* ordered Cd$_{0.5}$Hg$_{0.5}$S [C2], (010) in-plane biaxial strain of +2.4%, no out-of-plane cell relaxation: HSE06 computed smallest direct gap 1.697 eV
* corundum-type Ga$_2$O$_3$, +3% isotropic strain within the (10$\bar{1}$0) plane: HSE06 computed smallest direct gap 4.215 eV; vs experiment: unstrained Ga2O3 (α (corundum), R-3c): smallest direct gap 5.3 eV
* AsGa$_2$InP$_2$ [Cm], cell parameters taken from InGa$_2$P$_2$Sb: HISS computed smallest direct gap 1.484 eV
* ordered Cs$_{0.5}$Rb$_{0.5}$K$_{0.75}$Na$_{0.25}$S [Fmm2]: HSEsol computed smallest direct gap 3.091 eV
* AgBiF$_4$ [I4$_1$/amd], (001) in-plane biaxial strain of +2.4%, no out-of-plane cell relaxation: HSE06 computed smallest direct gap 5.111 eV, energy relative to the unstrained cell 8.326 meV/atom, mean in-plane stress, positive in tension 3.380 GPa
* Rb2AuF [R-3m]: HSE06 computed smallest direct gap 3.176 eV
* orthorhombic BaSi$_2$, +1.6% isotropic strain within the (010) plane: PBEsol0 computed smallest direct gap 2.157 eV; vs experiment: BaSi2 (Pnma): smallest direct gap 1.39 eV (film, 500 nm, 295 K, direct absorption edge from photocurrent spectrum)
* LiRbS [P$\bar{6}$m2]: HSE06 computed smallest direct gap 3.534 eV
* Cs2CaMgI2Br4 [I4/mmm]: PBEsol+D3 computed smallest direct gap 3.349 eV
* HfN$_2$Zn [P3m1], at p = 5 GPa: AM05 computed smallest direct gap 2.729 eV
* HgSc4As4Se [R3m]: HSE06 computed smallest direct gap 2.202 eV
* Sr2ScAuO6 [Fm-3m]: r2SCAN computed smallest direct gap 1.992 eV
* HRbS [P2$_1$/m], -1.5% isotropic strain within the (010) plane: HSE06 computed smallest direct gap 4.286 eV
* c-In$_2$O$_3$: evGW0@PBEsol computed smallest direct gap 1.861 eV; vs experiment: band gap 2.8 eV (cubic)
* Cd3S2Se [P31m]: LDA computed smallest direct gap 0.603 eV
* Te [P3221]: LDA computed smallest direct gap 0.441 eV; vs experiment: Te (hexagonal, P3121): band gap 0.33 eV
* AlMg$_2$NaS$_4$ [I$\bar{4}$2m], +1.2% isotropic strain within the (100) plane: HSE06 computed smallest direct gap 4.495 eV
* Mg$_2$O$_4$Zr [Imma]: HSE06 computed smallest direct gap 5.519 eV
* Na$_2$O$_3$Ti [C2/c]: r2SCAN computed smallest direct gap 4.249 eV
* ordered GeS$_{0.2}$Se$_{0.4}$Te$_{0.4}$ [I4mm]: r2SCAN computed smallest direct gap 0.586 eV
* GaAl2BSb4 [Pm]: PBEsol computed smallest direct gap 0.289 eV
* Pb$_3$SnTe$_4$ [R$\bar{3}$m]: HSE06 computed smallest direct gap 0.915 eV
* Ba$_4$Po$_3$S [Pm$\bar{3}$m]: LDA computed smallest direct gap 1.478 eV
* Cd$_5$S$_4$Se$_2$Zn [Cm]: evGW0@PBEsol computed smallest direct gap 1.832 eV